Crystal & Symmetry & Case & Functional & Mean atomic volume [A^3/atom] & expt. \\
\hline
MgSiO3 & C2/m & - & DFT (r2SCAN) & 10.0 & MgSiO3 (Pbca): volume 10.42 Å³/atom (diffraction) \\
intermetallic ZrMoV$_4$ & F-43m, cubic & - & hybrid DFT (HSE06) & 15.0 & - \\
lithium copper sulfide LiCuS & P6$_3$/mmc, hexagonal & - & HSE03 & 14.9 & - \\
barium lanthanum tantalum oxide Ba$_2$LaTaO$_6$ & R-3, rhombohedral & +1.6% strain applied along the [1-100] axis & DFT (PBEsol) & 15.9 & - \\